First-principles data

An As substitutional on S (As_S) in ScKS2 (R-3m, #166) (substitution level 1/14) was studied in vdW-DF, where its calculated widest gap near the Fermi level equals 1.298 eV and its calculated gap between filled and empty levels equals 0.000 eV. Within HSE06, GaAuSe2(101) (I-42m, #121) (t_film = 5.1 Å) is found to have a calculated smallest direct gap of 2.767 eV. Within r2SCAN, the (11-20) surface of Rb2MnHgCl6 (R-3) (10.9 Å film) (remark: not the ground state) is found to have a largest spin moment on one atom of 4.457 μB. Within HSE12s, the (110) surface of wolframite-type ScNbO4 (P2/c) (7.3 Å film) is found to have a calculated band gap of 4.75 eV. When bulk ScNbO4 (monoclinic wolframite-type, P2/c) is measured, the band gap is 4.8 eV (powder, UV-vis diffuse reflectance). Au substituting for Ag (4-fold site) in LaAg2Al2 (Cmme) (1 in 12) was studied in r²SCAN+SOC, where its density of states within about 0.4 eV of the Fermi level equals 0.539 states/eV per atom. A Br substitutional on C (Br_C) in zinc blende SiC (doped with 6.25% bromine) was studied in HSE06 (remark: doubtful: the moment doesn't fit the electron count, so bands are partly filled on this k-mesh), where its calculated gap between filled and empty levels equals 0.000 eV, its net spin moment of the cell equals 0.750 μB and its largest spin moment on one atom equals 0.018 μB. Within WC, Cd5STe4(100) (Imm2, #44) (t_film = 6.7 Å) is found to have an ionization energy of 5.40 eV. Within r²SCAN+D3(BJ), a Ge substitutional on Ga (Ge_Ga) (site 2 of 4) in Ga4In4SeTe7 (Pm, #6) (substitution level 1/8) (remark: doubtful: the moment doesn't fit the electron count, so bands are partly filled on this k-mesh) is found to have a net spin moment of the cell of 0.556 μB and a largest spin moment on one atom of 0.092 μB. Within LDA, Bi2La3Te(11-20) (P-3m1, #164) (t_film = 6.9 Å) is found to have a work function of 3.54 eV. PbMnSc (P-62m, #189) was studied in PBEsol+DMFT, where its calculated band gap equals 0.00 eV. AlZnY2(110) (P4/mmm, #123) (t_film = 5.0 Å) was studied in SevenNet-l3i5 (machine-learned potential), where its surface energy equals 0.81 J/m2. Zn2MgS2Se(100) (Imm2, #44) (t_film = 9.7 Å) was studied in PBEsol, where its ionization energy equals 5.92 eV. Within HSE06, a neutral Mg vacancy defect (Vac_Mg) in InZn2Rh4Mg (P4/mmm, #123) (32-atom supercell) (remark: doubtful) is found to have a density of states within about 0.4 eV of the Fermi level of 0.368 states/eV per atom. Within r2SCAN, a neutral Mn vacancy defect (Vac_Mn) in MnNaSi2O6 (C2/c, #15) (40 atoms per supercell, pure elements as reference) is found to have a formation energy of 7.03 eV. Within HSE06, the (001) surface of Rb2PdN2O4Cl2 (Cmce) (11.6 Å film) is found to have a calculated band gap of 3.75 eV. Within PBEsol, Ga3CoTi2(10-10) (P63/mmc, #194) (t_film = 13.0 Å) is found to have a work function of 3.98 eV. Within HSE06, the (100) surface of HfCuSiAs (P4/nmm) (5.4 Å film) is found to have a work function of 4.71 eV. An In substitutional on Ga (In_Ga) (12-fold site) in Ga9Zn2Ca3 (C2/m, #12) (substitution level 1/18) was studied in PBEsol, where its density of states within about 0.4 eV of the Fermi level equals 0.332 states/eV per atom. Hf2VSe6 (P-31m, #162) was studied in r²SCAN+rVV10, where its lattice constant a equals 6.336 Å, its lattice constant c equals 6.128 Å, its density equals 6.873 g/cm³, its mean distance to the nearest neighbour equals 2.581 Å and its mean distance from Se to its 3 nearest neighbours equals 2.619 Å. Zn4LaMg2(100) (I4/mmm, #139) (t_film = 10.4 Å) was studied in r2SCAN, where its surface energy equals 1.08 J/m2. Within MACE-MPA-0 (machine-learned potential), Sn4AgAuCo2 (C2/m, #12) is found to have a shear modulus (Hill average) of 36.07 GPa, a Young's modulus (Hill average) of 95.11 GPa, a highest zone-centre vibration of the computed cell of 204.0 cm⁻¹, a Poisson's ratio (Hill average) of 0.318, a longitudinal speed of sound in a polycrystal of 3.805 km/s and a transverse speed of sound in a polycrystal of 1.964 km/s. Sc5S2(100) (C2/c, #15) (t_film = 14.5 Å) was studied in r²SCAN+D3(BJ) (remark: doubtful: it includes the strain energy of another functional's geometry), where its surface energy equals 1.69 J/m2. Ir4Fe2Cr3 (Immm, #71) was studied in MACE-MPA-0 (machine-learned potential) (remark: not the ground state), where its bulk modulus equals 214 GPa. Pd3Ti2(100) (Cmcm, #63) (t_film = 21.1 Å) was studied in vdW-DF2 (remark: doubtful: it includes the strain energy of another functional's geometry), where its surface energy equals 1.12 J/m2. Within PBEsol, Ga2Rh3V(110) (P4/mmm, #123) (t_film = 4.0 Å) is found to have a work function of 4.71 eV. A Cu substitutional on Ni (Cu_Ni) in Ni4PtMo (F-43m, #216) (substitution level 1/16) was studied in r2SCAN, where its lattice constant a equals 6.581 Å, its mean distance from the doped site to its 6 nearest neighbours equals 2.332 Å and its change in volume per atom equals 0.402 %. Within MACE-MPA-0 (machine-learned potential), AlIn2As3 (P-3m1, #164) is found to have a lowest optical phonon at the zone centre (negative if imaginary) of 57.06 cm⁻¹. TiSi2C3 (P3m1, #156) was studied in vdW-DF3-opt1, where its calculated band gap equals 1.21 eV. Within MS-PBEl, a Ge substitutional on Al (Ge_Al) in A15 AlV3 (doped with 12.5% germanium) is found to have a density of states within about 0.4 eV of the Fermi level of 1.403 states/eV per atom. A neutral Hf vacancy (site 3 of 3) in Hf6C5 (R-3m) (33-atom cell, C-rich) was studied in HSE06 (remark: doubtful: it includes the strain energy of another functional's geometry), where its formation energy equals 3.62 eV. Cu2SiSe3 (Imm2, #44) was studied in HSEsol, where its density of states within about 0.4 eV of the Fermi level equals 0.025 states/eV per atom. The (100) surface of Ba2MgBi2 (Cmc21) (7.5 Å film) was studied in HSE06, where its surface energy equals 0.65 J/m2.